{"formula": "Au₃CuNi₂Pt₆Ir₄", "sg": "P1", "xc": "PBEsol", "average volume per atom [Å^3/atom]": 14.4}
{"formula": "Ni₂CrMg₅O₈", "sg": "P4/mmm", "xc": "PBEsol", "C13 [GPa]": 125.1, "C33 [GPa]": 273.3, "C44 [GPa]": 98.02, "ν_VRH": 0.275, "polycrystalline longitudinal sound velocity [km/s]": 7.956, "polycrystalline shear wave velocity [km/s]": 4.432}
{"formula": "K5AuAs2", "sg": "R-3m", "xc": "HSE06", "theoretical bandgap energy [eV]": 1.34}
{"formula": "MoRb₂OCl₅", "sg": "I4mm", "case": "under biaxial strain of +2% in the (110) plane", "xc": "DD-r2SCANH", "magnetization M [μ_B/atom]": 0.11}
{"formula": "PbSnCdMgS₄", "sg": "I4̄", "xc": "r2SCAN", "CBM effective mass [m₀]": 0.52}
{"formula": "C28H22O2S4", "sg": "P21/c", "case": "at 4 GPa", "xc": "r2SCAN+D3(BJ)", "wavenumber of the lowest-lying optical phonon at the Brillouin zone centre (negative if imaginary) [cm-1]": 11.14}
{"formula": "C₁₄H₈S₂", "sg": "P2₁/c", "observed": "volume = 11.02 Å³/atom (123 K, diffraction)", "xc": "r2SCAN+D3(BJ)", "average volume per atom [Å^3/atom]": 10.8}
{"formula": "C₈H₁₈N₂O₄", "sg": "C2/m", "case": "P = 4 GPa", "xc": "r2SCAN+D3(BJ)", "longest H–neighbour distance in the first coordination sphere [Å]": 1.090, "volume change [%]": -14.68}
{"formula": "In₆Sn₆P₂N", "sg": "C2/m", "xc": "r2SCAN", "density ρ [g/cm^3]": 6.644, "average distance from each atom to its closest neighbor [Å]": 2.762, "length of lattice vector a [Å]": 6.353, "b [Å]": 11.01, "unit cell dimension c [Å]": 10.56, "angle between the a and c axes of the conventional cell [°]": 90.00}
{"formula": "Sc₂Sr₃O₇", "sg": "I4/mmm", "xc": "r2SCAN", "optical reflectance for 589 nm light [%]": 1.088, "refractive index at 589 nm": 1.044, "extinction coefficient k at 589 nm": 0.210, "refractive index at 193 nm": 2.459, "extinction coefficient k at 193 nm": 0.661}
{"formula": "RhFe7", "sg": "Fm-3m", "case": "on the lattice of RhNi7", "xc": "PBEsol+DMFT", "theoretical bandgap energy [eV]": 0.00}
{"formula": "URbO₃Cl", "sg": "P2₁/m", "case": "+1% [100] uniaxial strain", "xc": "PBEsol", "theoretical min. direct gap [eV]": 1.824}
{"formula": "Rh4NiCu5", "sg": "P3m1", "case": "+1% biaxial strain in the (0001) plane, other dimensions held", "xc": "HISS", "D(E) averaged from about 0.2 eV below to about 0.2 eV above EF [states/eV per atom]": 0.280, "electron spin polarization in an energy window around EF [%]": -11.24, "maximum atom-resolved spin moment [μB]": 1.437}
{"formula": "Al₄CuMn₃", "sg": "Pmmm", "case": "under biaxial strain of +1.2% in the (001) plane", "xc": "SevenNet-l3i5 (machine-learned potential)", "average volume per atom [Å^3/atom]": 12.9}
{"formula": "PdCo₃", "sg": "P6̄m2", "case": "ferromagnetic", "xc": "PBEsol+SOC", "magnetization M [μ_B/atom]": 1.33}
{"formula": "Hf5Mo4", "sg": "P-3m1", "xc": "r2SCAN", "density ρ [g/cm^3]": 12.51, "average distance from each atom to its closest neighbor [Å]": 2.661, "length of lattice vector a [Å]": 4.796, "unit cell dimension c [Å]": 8.508, "mean radius of the first coordination shell around the hafnium site [Å]": 3.083}